Calculated properties

Calculations on rhombohedral AgFeO3 [R-3, #148] with r2SCAN yield a spin stiffness D of 635 meV Å² and an A_exch of 14 pJ/m. With r2SCAN, we obtain for 197Au Mössbauer spectroscopy of tetragonal AuCoTa2 [P4mm, #99] a Mössbauer quadrupole splitting of gold of -0.57 mm/s, a Vzz at the Au nucleus of -5.42 ×10²¹ V/m² and a quadrupole asymmetry parameter for gold of 0.00. With r²SCAN with HSE06 band edges, we obtain for W on Sb's site in double perovskite Ba2YSbO6 [Fm-3m] (in the growth that favours it most) (remark: further charges may be stable) a formation energy with the Fermi level at midgap of -0.46 eV. With r²SCAN+rVV10 with HSE06 band edges, we obtain for a Mn_{Ba} center in monoclinic Ba3P2Se8 [P2_1/c, #14] (crystallographic site 4e, x/a = 0.42, y/b = 0.52, z/c = 0.33) a donor level (+1/0) above Ev of 0.12 eV and a donor ionization energy (+1/0) of 1.92 eV. With r²SCAN+rVV10, we obtain for wurtzite GaSb a √⟨u_c²⟩ of Ga at 298 K of 0.107 Å, a root mean square atomic displacement (Ga, ⊥ c, 298 K) of 0.113 Å, a √⟨u_c²⟩ of Sb at 298 K of 0.098 Å and a root mean square atomic displacement (Sb, ⊥ c, 298 K) of 0.107 Å. Calculations on orthorhombic CoFeLi2O4 [Imma, #74] with r²SCAN+U yield a magnetic moment per atom of 0.00 μB/atom. With r²SCAN+rVV10 shifted to the HSE06 gap, we obtain for Bi2Sn3Se6 [R-3m] an absorption threshold for vertical transitions at α = 10 μm⁻¹ of 1.24 eV. With r²SCAN with spin–orbit coupling, we obtain for tetragonal Mn2V3W [P4/mmm, #123] an orbital moment of Mn for c-axis magnetisation of 0.014 Bohr magnetons and a m_orb(Mn) for M ∥ a of 0.015 Bohr magnetons. With r²SCAN with spin–orbit coupling, we obtain for Ti3Mn2Co [P4/mmm] a MAE/V of -0.24 MJ/m³ and a magnetic anisotropy energy (MAE) of -0.039 meV per magnetic atom. Calculations on 197Au Mössbauer spectroscopy of monoclinic AuCu2La8 [C2/m, #12] with r2SCAN yield a Mössbauer quadrupole splitting of gold of 0.79 mm/s, a Vzz at the Au nucleus of 7.09 ×10²¹ V/m² and a quadrupole asymmetry parameter for gold of 0.54. With r2SCAN, we obtain for Hf2TiIr2In3 [Amm2] a Vzz at the Hf nucleus of 29.8 ×10²¹ V/m², a quadrupole asymmetry parameter for hafnium of 0.31, a magnitude of e²qQ/h at the Hf site of 2430 MHz and a Hf NQR frequency ν_NQR (highest line) of 516 MHz. With r2SCAN, we obtain for the 197Au Mössbauer spectrum of Ho2Au2In [P4/mbm] a Mössbauer quadrupole splitting of gold of 2.19 mm/s, a Vzz at the Au nucleus of 19.2 ×10²¹ V/m² and a quadrupole asymmetry parameter for gold of 0.70. With r2SCAN, we obtain for Sr5In3 [I4/mcm] an average interband ε₂ between 800 and 2500 nm of 22. With r²SCAN+U, we obtain for monoclinic F6Mn3S2Si [C2, #5] an occupation n_2p per F atom of 5.7 and an occupied F 2p band center relative to the valence band maximum of -5.53 eV. With r2SCAN, we obtain for NiAs-type CoS [P63/mmc] a ΘCW of 130 K. Experimentally, it has a Curie-Weiss temperature of -632 K. With r2SCAN, we obtain for orthorhombic AuSnY2 [Amm2, #38] a Vzz at the Au nucleus of -9.10 ×10²¹ V/m², a quadrupole asymmetry parameter for gold of 0.73, a magnitude of e²qQ/h at the Au site of 120 MHz and an Au NQR frequency ν_NQR (highest line) of 65.3 MHz. With r²SCAN with spin–orbit coupling, we obtain for Ta2VF12 [P-1] an orbital moment μL of Ta for spins parallel to [1 −0.45 0.52] of -0.007 Bohr magnetons, an orbital moment μL of V for spins parallel to [1 −0.45 0.52] of -0.034 Bohr magnetons, an orbital moment μL of Ta for spins parallel to [1 −0.88 −0.43] of -0.006 Bohr magnetons and an orbital moment μL of V for spins parallel to [1 −0.88 −0.43] of -0.032 Bohr magnetons. With r²SCAN with spin–orbit coupling, we obtain for tetragonal Co5Hf4Mg [P4/mmm, #123] a magnetic anisotropy energy (MAE) of 0.40 meV per magnetic atom. With r²SCAN+rVV10 and r²SCAN, we obtain for Ba4Te3Se [Cmmm] a polaron-renormalized hole effective mass of 1.0 m0. Calculations on 197Au Mössbauer spectroscopy of orthorhombic AuLa2Mg4Rh [Amm2, #38] with r2SCAN yield a Mössbauer quadrupole splitting of gold of 3.08 mm/s, a Vzz at the Au nucleus of 28.7 ×10²¹ V/m² and a quadrupole asymmetry parameter for gold of 0.23. Calculations on S on W's site in W2SeS3 [Pm] (site 1b at 0.49 0.5 1.0) with HSE06 yield an acceptor ionization energy (0/−1) of 0.77 eV, an acceptor level (0/−1) below Ec of 0.76 eV, a double acceptor level (−1/−2) above Ev of 1.31 eV and a double acceptor level (−1/−2) below Ec of 0.23 eV. Calculations on hexagonal RbTe2Y [P6_3/mmc, #194] with r²SCAN with spin–orbit coupling yield a Seebeck tensor component Saa at 600 K without doping of 171 μV/K. With r²SCAN with spin–orbit coupling, we obtain for tetragonal MgNi9Sb2 [P4/mmm, #123] a MAE/V of -0.064 MJ/m³ and a magnetic anisotropy energy (MAE) of -0.059 meV per magnetic atom. With r²SCAN+rVV10 with HSE06 band edges, we obtain for a film of monoclinic Al2O3(100) on tetragonal Bi2OS2(001) a barrier height for holes going from Al2O3 to Bi2OS2 of -2.45 eV and a barrier height for electrons going from Bi2OS2 to Al2O3 of 3.53 eV. With r2SCAN, we obtain for Nb2Co2Pt [P4/mbm] an altermagnetic stabilisation energy, min E_other − min EAM of 3.1 meV per magnetic atom. Calculations on a P_{In} center in tetragonal AsIn2P [I-42d, #122] with DD-RSH-CAM yield a double donor level (+2/+1) above Ev of 0.76 eV, a double donor level (+2/+1) below Ec of 0.21 eV, a donor level (+1/0) above Ev of 0.91 eV and a donor ionization energy (+1/0) of 0.05 eV. With r²SCAN with spin–orbit coupling, we obtain for cubic FeLaO6SrTi [F-43m, #216] a Fe orbital moment for magnetization along [1 −1 1] of 0.015 Bohr magnetons and a Fe orbital moment for magnetization along [110] of 0.015 Bohr magnetons. Calculations on orthorhombic CuRbSe3Zr [Cmcm, #63] (geometry from r2SCAN plus rVV10 nonlocal correlation) with G0W0 and the Wannier-Mott model, for the lowest exciton, which may be dark or indirect (remark: with the binding by the Wannier–Mott model) yield a calculated optical band gap of 1.09 eV. In experiments on it, the band gap is 0.95 eV (diffuse reflectance). Calculations on rhombohedral BaLa2Pt [R3m, #160] with r2SCAN yield an occupation n_5d per Pt atom of 8.8 and a centroid of the occupied Pt 5d PDOS (EF = 0) of -4.04 eV. With r²SCAN+rVV10, we obtain for orthorhombic HIO3 [P2_12_12_1, #19] an rms vibrational amplitude of O in the a direction at 298 K of 0.119 Å, a square root of the b-axis mean-square displacement of O at 298 K of 0.114 Å and a √⟨u_c²⟩ of O at 298 K of 0.114 Å. With r²SCAN+rVV10, we obtain for monoclinic CdCl6Np [C2/m, #12] an overall nucleus-to-nucleus thickness of the 2D sheet of 3.61 Å. Calculations on monoclinic Ag2AuFrS2 [C2/m, #12] with r²SCAN+rVV10 yield a Vzz at the Au nucleus of -50.2 ×10²¹ V/m² and a quadrupole asymmetry parameter for gold of 0.07.